Simulation summary

Zr2Co [I4/mcm] | MACE-MPA-0 (machine-learned potential) | mean atomic volume: 18.5 Å³ per atom; vs experiment: volume 18.62 Å³/atom (diffraction)
FrCsPb2F6 [Fm-3m], -1.6% biaxial strain in the (111) plane | DFT-HSE06 | mean atomic volume: 22.9 Å³ per atom
Hf2ZnAl3 [R-3m] | DFT-r2SCAN | mean atomic volume: 16.8 Å³ per atom
Zr6AgGa [Pm-3] | rSCAN | mean atomic volume: 20.8 Å³ per atom
BaRa3F8 [Pm-3m] | r²SCAN-L | mean atomic volume: 21.1 Å³ per atom
HP3-SiS2, (110)-plane biaxial strain: +0.8% | DFT (LDA) | mean atomic volume: 20.6 Å³ per atom; vs experiment: unstrained SiS2 (I-42d): volume 21.34 Å³/atom (diffraction)
Hf3ZrC4 [Pm-3m] | DFT-r2SCAN | mean atomic volume: 12.6 Å³ per atom
MoCu5 [Cmmm] | EAM (force field) (remark: doubtful: it relaxed to a cell whose proportions differ from the given one's by over 8%) | mean atomic volume: 13.4 Å³ per atom